Simulation summary

Within r²SCAN, KTlBeF6 (space group P21/m) is found to have a cell volume per atom of 12.8 Å³ per atom. Within r²SCAN, Ba4InPu3O12 (space group Im-3m) is found to have a cell volume per atom of 16.4 Å³ per atom. monoclinic K3NpO4 (space group No. 13) was studied in r²SCAN, where its cell volume per atom equals 17.8 Å³ per atom. ZrTiS4 (space group C2/m) was studied in r²SCAN+rVV10, where its cell volume per atom equals 21.1 Å³ per atom. Within r²SCAN, tetragonal LaNdO2Os2P2 (space group No. 99) is found to have a cell volume per atom of 17.2 Å³ per atom. tetragonal AsHfTi (space group No. 139) was studied in r²SCAN, where its cell volume per atom equals 17.2 Å³ per atom. monoclinic ordered Ni3Ga1.5Al0.5 (space group No. 11) was studied in r²SCAN, where its cell volume per atom equals 11.6 Å³ per atom. Within r²SCAN, hexagonal Co5Ge3Zn (space group No. 193) is found to have a cell volume per atom of 11.8 Å³ per atom. La4AgGa12 (space group Im-3m) was studied in r²SCAN, where its cell volume per atom equals 21.1 Å³ per atom. Within r²SCAN+rVV10, monoclinic C12H20Ge2O2 (space group No. 14) is found to have a cell volume per atom of 10.0 Å³ per atom. Within r²SCAN, triclinic Au4GaSb (space group No. 2) is found to have a cell volume per atom of 19.8 Å³ per atom. tetragonal AgLa2P3Pd4 (space group No. 115) was studied in r²SCAN, where its cell volume per atom equals 18.6 Å³ per atom. monoclinic K2O4TbTm (space group No. 10) was studied in r²SCAN, where its cell volume per atom equals 15.8 Å³ per atom. monoclinic C6H2BrF3 (space group No. 7) was studied in r²SCAN+rVV10, where its cell volume per atom equals 12.4 Å³ per atom. Experiment gives C6H2BrF3 (Pc) a volume of 13.12 Å³/atom (120 K, diffraction). Within r²SCAN+U, tetragonal NiO6SbSr2 (space group No. 87) is found to have a cell volume per atom of 12.2 Å³ per atom. Within r²SCAN, monoclinic Al5AuTi6 (space group No. 10) is found to have a cell volume per atom of 16.2 Å³ per atom.